{"formula": "double perovskite La2CrFeO6", "sg": "No. 148", "case": "uniaxial strain ∥ [1-100]: -3%", "xc": "DFT (PBEsol)", "cell volume per atom [Å³ per atom]": 11.5}
{"formula": "orthorhombic LuGaYN3", "sg": "No. 44", "xc": "DFT (PBE)", "remark": "doubtful", "direction-averaged hole mass m_h (harmonic mean) [m0]": 0.496}
{"formula": "trigonal PbGe2Se3", "sg": "No. 164", "case": "at the lattice parameters of PbSn2Se3", "xc": "DFT (PBEsol)", "calculated band gap [eV]": 0.19}
{"formula": "trigonal ordered Ga0.5Al0.5P", "sg": "No. 156", "xc": "DFT (PBEsol)", "cell volume per atom [Å³ per atom]": 20.4}
{"formula": "rhombohedral Cr2S3", "sg": "No. 148", "xc": "DFT-LDA", "remark": "without LO-TO splitting", "highest optical phonon frequency at Γ [1/cm]": 383, "experiment": "highest zone-centre phonon = 363.5 cm⁻¹ (powder, Raman)"}
{"formula": "orthorhombic Ti2NbN3", "sg": "No. 63", "xc": "DFT (PBEsol)", "cell volume per atom [Å³ per atom]": 9.7}
{"formula": "tetragonal ordered Ge0.5Si2.5N4", "sg": "No. 82", "case": "(110) in-plane biaxial strain of +3%, no out-of-plane cell relaxation", "xc": "GFN1-xTB (tight binding)", "calculated band gap [eV]": 3.91}
{"formula": "tetragonal ordered Sn0.5Ge1.5Pb", "sg": "No. 119", "case": "uniaxial strain ∥ [100]: +4.5%, transverse dimensions constant", "xc": "PET-MAD-S 1.6 (machine-learned potential)", "strain energy E_s [meV per atom]": 14.65, "tension-positive uniaxial stress [GPa]": 3.344}